Simulation summary

We ran PBEsol on Al2PSb in R3m (+1.5% uniaxial strain along [0001]) and found that its volume is 25 Å³/atom.
We ran r²SCAN on LiNi$_{2}$P$_{2}$ in Fmmm and found that its volume is 13 Å³/atom. Measurements on LiNi2P2 (I4/mmm) find a volume of 13.04 Å³/atom (diffraction).
When ordered Ga$_{0.5}$Al$_{0.5}$N in R3m is calculated with N12, the volume is 11 Å³/atom.
When Al3N2As in P3m1 is calculated with vdW-DF3-opt2, the volume is 14 Å³/atom.
We ran PET-OMat-S+D3(BJ) (machine-learned potential) on HgMg$_{3}$Se$_{3}$Te in P3m1 (+2.4% (11$\bar{2}$0) biaxial strain) and found that its volume is 29 Å³/atom.
We ran MS1 on PdPt$_{2}$Bi$_{2}$ in R$\bar{3}$m and found that its volume is 21 Å³/atom.
When In4PAsN2 in P-42m is calculated with SG4, the volume is 20 Å³/atom.
We ran vdW-DF-cx on ordered Sn$_{0.5}$Ge$_{3.5}$C in I$\bar{4}$m2 and found that its volume is 20 Å³/atom.
When CuPt-ordered In$_{0.5}$Ga$_{0.5}$As in R3m is calculated with r²SCAN, the volume is 26 Å³/atom.
We ran LAK on Pd$_{5}$Al in P4/mmm and found that its volume is 16 Å³/atom.
We ran r²SCAN+SOC on Mg$_{3}$Pd$_{4}$Al$_{2}$ in P$\bar{3}$m1 and found that its volume is 15 Å³/atom.
When SrMgAgSn2 in I-4m2 is calculated with r²SCAN+D3(BJ), the volume is 26 Å³/atom.